According to r2SCAN+D3(BJ), Hf1 Se2 Te2 Zr1 (space group C2/m) has a shortest distance from Hf to its first shell of neighbours of 2.668 Å and a longest distance from Hf to its first shell of neighbours of 2.870 Å.
At the DFT-r2SCAN level, P1 Ta1 (space group I4₁md) (+1.6% (001) biaxial strain) shows a lowest optical phonon at the zone centre (negative if imaginary) of 138.3 cm⁻¹.
At the r2SCAN+D3(BJ)-ATM level, Ba2 Ga1 Nb1 O6 (space group Fm3̄m) (-3% (111) biaxial strain) (remark: without LO-TO splitting) shows a top optical phonon of 824 cm-1.
According to rSCAN, Mg1 N2 Zr1 (space group R3̄m) has a computed band gap of 1.42 eV.
According to HISS, Mo1 N1 Ti1 (space group Pmn2₁) has a computed band gap of 0.00 eV.
At the DFT-PBEsol level, Nb3 Sn2 V1 (space group Amm2) (in the HfNb₃Sn₂ lattice) (remark: without LO-TO splitting) shows a top optical phonon of 208 cm-1.
At the r2SCAN+SOC level, palmierite-type Ba₃V₂O₈ shows a volume of 15.9 Å³/atom. When it is measured, the volume is 15.79 Å³/atom (diffraction).
According to DFT-PBEsol, C1 N5 Ta6 (space group P3̄1m) has an elastic constant C33 of 692.5 GPa, an elastic constant C44 of 206.9 GPa, a Poisson's ratio (Hill average) of 0.248, a longitudinal speed of sound in a polycrystal of 6.500 km/s, a transverse speed of sound in a polycrystal of 3.764 km/s and an elastic Debye temperature of 568.0 K.
According to r2SCAN+rVV10, PtSnSeS2 (space group C2/m) has a computed smallest direct gap of 1.342 eV.
At the GFN1-xTB (tight binding) level, Cd1 Pb3 Se4 (space group C2/m) (-2.25% (010) biaxial strain) shows an energy relative to the unstrained cell of 9.522 meV/atom and a mean in-plane stress, positive in tension of -2.737 GPa.
According to OFR2, L21 MnFe2Ga (space group Fm-3m) (remark: not the ground state) has a volume of 11.0 Å³/atom.
According to DFT-HSE06, Ga2Ge2TeS (space group P2/m) (remark: doubtful: the result may owe much to the strain of another method's geometry) has a computed band gap of 0.64 eV.
At the DFT-r2SCAN level, Si1 V1 W1 (space group I4mm) (remark: doubtful: differences from other cells or methods may come from unequal k-meshes, smearings or other settings) shows a lowest optical phonon at the zone centre (negative if imaginary) of 169.6 cm⁻¹.
According to HSEsol, Ba2 F1 In1 O3 (space group P4/nmm) has a computed band gap of 3.73 eV. Experimentally, it has a band gap of 4.28 eV (powder, diffuse reflectance).
According to PET-OMat-S (machine-learned potential), Be1 Li1 P1 (space group P6₃/mmc) has a lowest optical phonon at the zone centre (negative if imaginary) of 109.3 cm⁻¹, a mean lattice thermal conductivity at 300 K of 5.219 W/(m K), a lattice thermal conductivity across the c axis at 300 K of 7.056 W/(m K), a lattice thermal conductivity along the c axis at 300 K of 1.547 W/(m K) and a mean lattice thermal conductivity at 300 K with a single isotope of each element of 5.253 W/(m K).
According to DFT-r2SCAN, K1 Sb1 Te2 (space group R3̄m) has a mean electron mass of 0.16 m_e.
At the DFT-PBEsol level, Bi2 Pd1 Sn1 (space group Cmmm) shows an energy of formation of -0.06 eV/atom.
At the HSE06+D3(BJ) level, 2H-NbS₂ (space group P6₃/mmc) (ε = +3% along [112̄0], all other strain components zero) shows a lowest optical phonon at the zone centre (negative if imaginary) of 43.28 cm⁻¹.
According to PBEsol+D3(BJ), Ba1 F6 Sn1 (space group Fm3̄m) has a mean electronic relative permittivity of 1.836, a long-wavelength refractive index (mean over directions) of 1.355 and a birefringence (extraordinary less ordinary index) of 0.000.
According to PET-OMAD-S (machine-learned potential), Al4 Ir3 Pt1 (space group P4/mmm) has a bulk modulus of 211 GPa.
According to DFT-HSE06, Al1 H1 P1 Rb1 (space group P6₃mc) has an energy of formation of -0.54 eV/atom.
At the DFT-PBEsol level, As1 Hf1 Nb1 (space group P4/nmm) shows a resistivity times mean free path, ρλ (along c) of 19.08 10⁻¹⁶ Ω m².
According to DFT-PBEsol, Cs4 H4 Pd1 Pt1 (space group Cmmm) has a volume of 25.2 Å³/atom.
According to DFT-PBEsol, Ca2SiGeO6 (space group Pmc21) has a mean electron mass of 0.45 m_e.